First-principles data

In the lab, WP2 (C2/m) shows a highest zone-centre phonon of 508 cm⁻¹ (single crystal, Raman scattering). DFT (PBEsol) predicts that α-WP2 (remark: without LO-TO splitting) has a highest-frequency Γ mode without LO–TO splitting of 487 cm-1.
As measured, HfGe (Pnma) has a band gap of 0 eV (metallic, no gap). r2SCAN meta-GGA gives HfGe in P6_3/mmc (starting prototype: NiAs) a calculated energy gap of 0.00 eV.
LDA (VWN) predicts that CaScGa in P4/nmm has an electronic DOS in a window of about ±0.2 eV centered on the Fermi energy of 0.724 states/eV per atom.
DFT (PBEsol) gives In2Al2PSb2As in C2 a longitudinal acoustic velocity (polycrystalline average) of 4.499 km/s, a transverse acoustic velocity vT in polycrystalline form of 2.465 km/s and a Debye temperature ΘD from the average sound velocity of 270.9 K.
DFT (PBEsol) gives Li4NI in R-3m (constrained to the Li4NBr lattice) (remark: without LO-TO splitting) a highest-frequency Γ mode without LO–TO splitting of 740 cm-1.
DFT (PBEsol) gives Ca2ZnTe3 in P-3m1 a calculated energy gap of 0.77 eV.
DFT (PBEsol) gives Cs2K2GaI5 in C2 a modulus of rigidity (Hill average) of 4.96 GPa, a polycrystalline Young's modulus (Hill) of 12.93 GPa, a highest Gamma-point phonon wavenumber of the calculated cell of 104.1 cm-1, a mixing energy relative to K4GaI5 and Cs4GaI5 in the I4 structure of 12.65 meV atom⁻¹, a ν (Hill average) of 0.303 and a longitudinal acoustic velocity (polycrystalline average) of 2.170 km/s.
PET-MAD-S 1.6 (machine-learned potential) gives SrRhSi6 in P4/mmm an E_f of -0.26 eV per atom.